Computed values

PBE+D3(BJ) gives InGaS2 (P-3m1) (+0.75% biaxial strain in the (0001) plane) (remark: doubtful) an orientationally averaged electronic relative permittivity εr,∞ of 6.869 and a static refractive index n(0) averaged over directions of 2.621.
HSE06@PBE predicts that a two-dimensional (2D) nanosheet of HfSnS4 has a computed direct gap Eg,dir of 1.951 eV.
DFT-PBE predicts that CoVSi (F-43m, cubic) has a second-order elastic constant C44 of 112.5 GPa, a Poisson's ratio (Voigt–Reuss–Hill average) of 0.269, a longitudinal acoustic velocity (polycrystalline average) of 7.624 km/s, a shear sound speed (polycrystalline) of 4.289 km/s and a θD^el of 599.2 K.
DFT-PBE predicts that fluorite-type Al2Pt (Fm-3m, cubic) has a density of electronic states g(E) within roughly 0.2 eV on either side of the Fermi level of 0.393 states/eV per atom and an average Fermi velocity of 9.914 10⁵ m/s.
DFT-PBEsol predicts that TlCl (Fm-3m, cubic) has a Voigt–Reuss–Hill shear modulus of 7.89 GPa, a Hill-averaged Young's modulus of 21.29 GPa, a second-order elastic constant C11 of 51.59 GPa, a second-order elastic constant C12 of 9.57 GPa and a second-order elastic constant C44 of 3.51 GPa. In the lab, TlCl (Pm-3m) shows a shear modulus of 9.3 GPa and a Young's modulus of 25 GPa.
r2SCAN+D3(BJ) gives Sn3ZnO4 (Pmm2, orthorhombic) (at 4.5 GPa) (remark: doubtful: the gap is so narrow that the bands may be crossed or inverted) a computed Eg of 0.02 eV.
PBE+rVV10L gives WMoSe2Te2 (P3m1) an electron band mass of 0.45 m_e.
DFT (LDA) gives a sheet of PtSSe a harmonic average of the effective mass of holes over crystal directions of 0.860 m_e.
DFT (r2SCAN) predicts that Ti2CuYO6 (Pmn2_1, orthorhombic) (remark: doubtful) has an electron band mass of 3.89 m_e.
GLLB-SC predicts that a two-dimensional (2D) nanosheet of Sc2SeTe2 (+2.4% uniaxial strain in its plane, at right angles to a shortest lattice vector) has a computed direct gap Eg,dir of 1.895 eV.
DFT-PBE predicts that TiHf2ZrO8 (C222, orthorhombic) has a lattice constant a of 5.597 angstrom, a b-axis length of 10.44 angstrom, a lattice parameter c of 5.605 angstrom, a theoretical density of 6.328 g/cc and an average nearest-neighbour interatomic distance of 2.018 angstrom.
MACE-MPA-0 (machine-learned potential) predicts that TiZrPb2O6 (R3m, rhombohedral) has an atomic volume of 14.1 Å3/atom.
DFT-PBEsol predicts that Ta3HfO8 (Pmmm, orthorhombic) has an atomic volume of 11.9 Å3/atom.
DFT-PBEsol predicts that Zn3O4 (Fd-3m, cubic) has a ΔEf of -1.07 eV atom⁻¹.
DFT (LDA) predicts that IrCu (Cmmm) (on the lattice of CoCu) has a density of electronic states g(E) within roughly 0.2 eV on either side of the Fermi level of 0.771 states/eV per atom and an average Fermi velocity of 4.868 10⁵ m/s.
DFT (LDA) gives anatase-type ZrO2 (I4_1/amd, tetragonal) (remark: without LO-TO splitting) a top zone-centre optical mode of 634 cm⁻¹. Experiment gives ZrO2 (monoclinic, P21/c) a highest zone-centre phonon of 757 cm⁻¹ (highest Raman-active mode, Raman spectroscopy).
DFT-PBE gives a two-dimensional (2D) nanosheet of ordered ZrSe1.5Te0.5 a computed Eg of 0.31 eV.
DFT-PBEsol gives a two-dimensional (2D) nanosheet of ZrSrTe6 (+1.5% biaxial strain in its plane) a density of electronic states g(E) within roughly 0.2 eV on either side of the Fermi level of 0.418 states/eV per atom, an E_strained − E_unstrained of 6.322 meV atom⁻¹ and a mean in-plane stress (σxx + σyy)/2 (negative in compression) of 2.732 N/m.
LAK predicts that AlAuTe2 (R3m, rhombohedral) has a density of electronic states g(E) within roughly 0.2 eV on either side of the Fermi level of 0.175 states/eV per atom and an average Fermi velocity of 3.788 10⁵ m/s.
GW (G0W0 from PBE) gives cubic AlLaO3 (Pm-3m, cubic) a computed direct gap Eg,dir of 4.995 eV. When AlLaO3 (R-3c) is measured, the band gap is 5.6 eV (single crystal, optical measurement).
DFT-PBEsol gives MnNaO2 (P-1, triclinic) a longest Na–neighbour distance in the first coordination sphere of 2.407 angstrom.
HSE06@PBE predicts that Nb2Li16N8O (R-3, rhombohedral) (-1.6% biaxial strain in the (0001) plane) has a computed direct gap Eg,dir of 4.694 eV.
DFT-PBEsol predicts that Zr2Ta2WRe (C2/m) (remark: without LO-TO splitting) has a top zone-centre optical mode of 256 cm⁻¹.
DFT (r2SCAN) gives Cu2SrAs2 (P-3m1, trigonal) (+2.4% biaxial strain in the (0001) plane) a density of electronic states g(E) within roughly 0.2 eV on either side of the Fermi level of 0.718 states/eV per atom, an E_strained − E_unstrained of 5.054 meV atom⁻¹ and an average in-plane stress (tensile positive) of 1.368 GPa.
WC predicts that α-quartz SiO2 (P3_221, trigonal) has a computed direct gap Eg,dir of 6.011 eV. In the lab, SiO2 (P42/mnm) shows an optical gap of 8.75 eV (single crystal, 290 K, optical absorption threshold).
DFT-PBEsol predicts that Sn2CGe (Pmn2_1, orthorhombic) has an atomic volume of 21.4 Å3/atom.
DFT-PBEsol gives cubic perovskite KMnF3 (Pm-3m) (+1% biaxial strain in the (001) plane) a theoretical density of 3.384 g/cc, an average nearest-neighbour interatomic distance of 2.268 angstrom, a minimum distance from K to its nearest neighbors of 2.962 angstrom, a longest K–neighbour distance in the first coordination sphere of 2.987 angstrom and an out-of-plane strain normal to (001) of -0.685 %. In experiments on unstrained KMnF3 (perovskite, Pm-3m), the density is 3.42 g/cm³.
DFT-PBE predicts that Ni13Dy4C4 (Cmmm, orthorhombic) has a lattice constant a of 11.71 angstrom, a b-axis length of 11.97 angstrom and a lattice parameter c of 3.854 angstrom.
DFT-PBE predicts that Sn2GaAgO6 (R3, rhombohedral) (remark: doubtful: it includes the strain energy of another functional's geometry) has a ΔEf of -1.17 eV atom⁻¹.
DFT-PBEsol predicts that ordered Mg0.25Zn0.75Te (Pm, monoclinic) has an electron band mass of 0.10 m_e.
DFT-PBEsol gives ordered W0.5Mo0.5N (P3m1, trigonal) (+0.75% biaxial strain in the (11-20) plane) a density of electronic states g(E) within roughly 0.2 eV on either side of the Fermi level of 0.685 states/eV per atom.
CHGNet 0.3.0+D3(BJ) (machine-learned potential) gives Ruddlesden-Popper Ba2SnO4 (I4/mmm) (remark: without LO-TO splitting) a top zone-centre optical mode of 534 cm⁻¹.